First-principles data

Task: estimate the r2SCAN result for PtHgIn [P3m1] (-2.4% biaxial strain in the (0001) plane).
Answer: cell parameter a 4.460 Å, unit cell dimension c 11.40 Å, ρ_calc 12.95 g/cc, mean nearest-neighbour distance 2.746 Å, smallest first-neighbour distance of mercury 2.747 Å and maximum distance from Hg to its first-shell neighbors 3.297 Å

As measured, unstrained B6P (R-3m) has a density of 2.6 g/cm³ (crystal or theoretical maximum density). As measured, unstrained B6P (boron carbide type, R-3m) has a = 5.984, c = 11.85 Å (300 K, X-ray diffraction).
Q: What does PBE give for B6P [R-3m] (-0.5% uniaxial strain along [0001])?
A: The cell parameter a is 5.997 Å, the unit cell dimension c is 11.79 Å, the ρ_calc is 2.600 g/cc, the mean nearest-neighbour distance is 1.767 Å, the smallest first-neighbour distance of boron is 1.735 Å and the maximum distance from B to its first-shell neighbors is 1.917 Å.

Q: What does PBEsol give for ordered Na0.5Li0.5WO2 [C2/m] (+4.5% uniaxial strain along [010])?
A: The cell parameter a is 11.12 Å, the lattice parameter b is 2.945 Å, the unit cell dimension c is 5.008 Å, the ρ_calc is 9.407 g/cc, the mean nearest-neighbour distance is 2.117 Å and the smallest first-neighbour distance of tungsten is 2.087 Å.

In the lab, unstrained SrHfO3 (perovskite) shows a density of 7.74 g/cm³ (from unit-cell volume).
Task: estimate the r2SCAN result for SrHfO3 [P4/mbm] (-0.75% uniaxial strain along [110]).
Answer: cell parameter a 5.720 Å, unit cell dimension c 4.144 Å, ρ_calc 7.695 g/cc, mean nearest-neighbour distance 2.176 Å, smallest first-neighbour distance of strontium 2.627 Å and maximum distance from Sr to its first-shell neighbors 2.860 Å

Q: What does rev-vdW-DF2 give for Cu2PbSnTe5 [P3m1]?
A: The cell parameter a is 4.129 Å, the unit cell dimension c is 16.75 Å, the ρ_calc is 7.325 g/cc and the mean nearest-neighbour distance is 2.823 Å.

Experiment gives MnGa2O4 (Fd-3m) a = 8.435 Å (partly inverse spinel, inversion parameter 0.10).
Task: estimate the PBEsol result for MnGa2O4 [Fd-3m].
Answer: cell parameter a 8.434 Å, ρ_calc 5.721 g/cc and mean nearest-neighbour distance 2.007 Å

Task: estimate the PBE result for MgCdZn2O4 [P1].
Answer: cell parameter a 3.375 Å, lattice parameter b 5.843 Å, unit cell dimension c 6.369 Å, ρ_calc 5.126 g/cc and mean nearest-neighbour distance 2.021 Å

When NiGe (Pnma) is measured, a = 5.4, b = 3.45, c = 5.85 Å (powder, X-ray diffraction, on the paper's own axes).
Task: estimate the PBEsol result for MnP-type NiGe (+0.8% uniaxial strain along [100]).
Answer: cell parameter a 5.372 Å, lattice parameter b 3.415 Å, unit cell dimension c 5.736 Å, ρ_calc 8.290 g/cc, mean nearest-neighbour distance 2.328 Å and smallest first-neighbour distance of germanium 2.328 Å

Task: estimate the PBE+U result for Co4FeSbO8 [C2/m].
Answer: cell parameter a 10.48 Å, lattice parameter b 6.012 Å, unit cell dimension c 6.160 Å and cell angle beta (conventional cell) 124.3 °

Task: estimate the LDA result for MnFe2Ni [P4/mmm] (+1% uniaxial strain along [001]) (remark: doubtful).
Answer: cell parameter a 2.400 Å, unit cell dimension c 6.964 Å, ρ_calc 9.329 g/cc, mean nearest-neighbour distance 2.400 Å, smallest first-neighbour distance of manganese 2.400 Å and maximum distance from Mn to its first-shell neighbors 2.405 Å

Task: estimate the PBE result for Sr2RuSnO6 [P4/mmm].
Answer: cell parameter a 4.011 Å, unit cell dimension c 8.199 Å, ρ_calc 6.181 g/cc and mean nearest-neighbour distance 2.170 Å

Task: estimate the PBEsol result for ordered Sn1.5Ge0.5SiN4 [Pm].
Answer: cell parameter a 8.127 Å, lattice parameter b 3.172 Å, unit cell dimension c 8.273 Å, ρ_calc 5.265 g/cc, mean nearest-neighbour distance 1.843 Å and cell angle beta (conventional cell) 118.0 °